compound  space group  system  theory  cell volume per atom [Å3/atom]  experiment
rhombohedral Sn3PO4F3  R3, #146  (0001)-plane biaxial strain: +0.5%  PET-OMat-S (machine-learned potential)  19.0  unstrained Sn3PO4F3 (R3): volume 17.34 Å³/atom (diffraction)
trigonal ordered Sc0.5Al0.5N  P3m1, #156  -  MACE-MPA-0+D3(BJ) (machine-learned potential)  12.1  -
rhombohedral ordered Mg0.5Cd0.5Ge0.5Si0.5O3  R3, #146  (0001)-plane biaxial strain: +1.5%  PET-MAD-S 1.6 (machine-learned potential)  10.2  -
monoclinic ordered Sc0.5In0.25Al0.25N  P2/m, #10  -  LDA  10.6  -
cubic VFeSb  F-43m, #216  -  PET-OMat-S (machine-learned potential)  16.2  -
rhombohedral Sn2CGe  R3m, #160  (10-10)-plane biaxial strain: -0.5%  LDA  21.7  -
orthorhombic AuScSn2O6  Pmm2, #25  under 7.5 GPa  GGA-PBEsol  12.4  -
rhombohedral ordered BeIr2Ga0.5Al0.5  R-3m, #166  -  r²SCAN  12.4  -
rhombohedral SrLu2SnO6  R32, #155  -  MACE-MPA-0 (machine-learned potential)  14.8  -
FeBr3  R-3  -2.4% biaxial strain in the (0001) plane  rVV10  26.1  -
TiPt3Se8  C2/m  -  r2SCAN+D3(BJ)  21.6  -
tetragonal ordered GaTe0.5S0.5  P4/mmm, #123  under 1 GPa  AM05  20.9  -
trigonal MgAl2  P-3m1, #164  -  PET-OMat-S (machine-learned potential)  18.2  -
beta-Ge3N4  P63/m, #176  (0001)-plane biaxial strain: -0.5%  PET-OMAD-S (machine-learned potential)  12.3  -
cubic ordered Sc0.75In0.25N  Pm-3m, #221  -  GGA-PBE  11.9  -
orthorhombic TaWMo  Amm2, #38  -  GGA-PBEsol  16.1  -
InGaCdO4  R3m  -  LDA  12.6  -
tetragonal AlBAs2  P-4m2, #115  -  r²SCAN  18.1  -
CuAlSSe  R3m  -0.75% biaxial strain in the (11-20) plane  PBEsol+D3(BJ)  19.1  -
CoSe  Fm-3m  at 3 GPa  GGA-PBEsol  13.9  CoSe (P63/mmc) at ambient pressure: volume 15.12 Å³/atom (diffraction)
Zr3GeO8  I-42m  -0.5% uniaxial strain along [100]  rigid-ion Morse (force field)  11.4  unstrained Zr3GeO8 (I-42m): volume 10.91 Å³/atom (diffraction)
Sr2NiWO6  I4/m  -  GGA-PBEsol  12.0  volume 12.22 Å³/atom (diffraction)
orthorhombic ordered Sn0.2Ge0.1Si0.7  Imm2, #44  -  r²SCAN  23.0  -
tetragonal KPb2Br5  I4/mcm, #140  -  PET-OMat-S (machine-learned potential)  33.9  -